Q: What does DFT-PBE give for B11 TiCu?
A: The lattice constant a is 3.127 Å, the lattice constant c is 5.924 Å, the density is 6.388 g/cm³, the mean distance to the nearest neighbour is 2.608 Å and the shortest distance between two atoms is 2.571 Å.
In experiments on it, a = 3.12, c = 5.9 Å (γ, B11). In experiments on TiCu (amorphous), the density is 6.25 g/cm³.

Task: estimate the PET-OMat-S (machine-learned potential) result for SrCuZnGe2 (I-4m2, No. 119).
Answer: lowest optical phonon at the zone centre (negative if imaginary) 38.40 cm⁻¹

Task: estimate the DFT-PBEsol result for Sn substituting for Nb in WC-type NbN (P-6m2) (under +0.75% of biaxial strain in the (0001) plane, 25% Sn).
Answer: density of states within about 0.4 eV of the Fermi level 0.279 states/eV per atom

Task: estimate the DFT-PBE result for a (100)-oriented surface of MnP-type zirconium monotelluride (11.1 Å slab).
Answer: calculated band gap 0.0 eV

Task: estimate the revPBE result for the (010) surface of Si2GeN4 (P21/m) (7.4 Å film).
Answer: electron affinity 4.4 eV

Task: estimate the DFT-PBE result for a two-dimensional crystal of BiSbS3.
Answer: lattice constant a 3.981 Å, lattice constant b 6.906 Å and height between the outermost atoms 6.604 Å

Task: estimate the DFT-PBE result for a substitutional Te impurity at the S site (TeS) in a sheet of indium(II) sulfide (substitution level 1/18) (remark: doubtful).
Answer: ionization energy 6.5 eV

Q: What does DFT-PBE give for Ni3Cu3Al2 (R-3m)?
A: The volume is 12 Å³/atom.

Q: What does DFT-PBEsol give for the (11-20) surface of LiBiO3 (R-3c) (10.8 Å film)?
A: The ionization energy is 7.3 eV.

Task: estimate the DFT (r2SCAN) result for Ca10ZnCdO12 (C2/m, No. 12).
Answer: mean electron mass 0.45 m_e

Q: What does DFT-PBE give for a (110)-oriented surface of cubic indium monophosphide (F-43m, No. 216) (6.3 Å slab)?
A: The electron affinity is 4.5 eV.
Measurements on it find an electron affinity of 4.4 eV ((110) face, derived from the photoelectric threshold).

Task: estimate the DFT-PBE result for a substitutional La impurity at the Y site (LaY) in yttrium monoaluminate (Imma, No. 74) (substitution level 1/8).
Answer: calculated widest gap near the Fermi level 4.277 eV and calculated gap between filled and empty levels 4.277 eV

Task: estimate the optB88-vdW result for C54 TiGe2 (Fddd).
Answer: density of states within about 0.2 eV of the Fermi level 0.373 states/eV per atom

Task: estimate the DFT-PBEsol result for a neutral Li interstitial defect (Li_i) in Ge2Si3C3Sn2 (P3m1, No. 156) (30-atom simulation cell).
Answer: largest shift of a host atom 0.126 Å

Q: What does GFN1-xTB (tight binding) give for Al4PAs2Sb (Pmm2, No. 25)?
A: The highest zone-centre vibration of the computed cell is 413.4 cm⁻¹.

Q: What does DFT-PBEsol give for a neutral Li interstitial in Li4RhH4 (I4/m) (36-atom cell, from the pure elements)?
A: The defect formation energy is 1.6 eV.